When the (110) Hf$_{2}$NbO$_{2}$N$_{3}$ surface (space group Cmcm) is calculated with r2SCAN, the valence band maximum below the vacuum level is 5.79 eV. Experimentally, GaAlO3 (alloy, R-3c) has a band gap of 6.45 eV (film, XPS energy-loss onset). When GaAlO$_{3}$ (gallium aluminum oxide) (space group R3c) is calculated with HSE06, the calculated minimum direct band gap is 6.01 eV, the D$_{calc}$ is 5.33 g/cm3 and the formation energy with respect to competing phases is 20 meV atom⁻¹. We ran r2SCAN on the (11$\bar{2}$) surface of Er$_{4}$Mg$_{7}$Ge$_{6}$ (erbium magnesium germanide) (space group C2/m) and found that its surface energy per unit area is 0.99 J/m². We ran r2SCAN on Cs$_{2}$BaZn$_{4}$Ga$_{4}$Sb$_{8}$O$_{32}$ (space group P$\bar{4}$) and found that its D$_{calc}$ is 6.13 g/cm3, its formation energy with respect to competing phases is 40 meV atom⁻¹ and its cohesive energy is 4.38 eV atom⁻¹.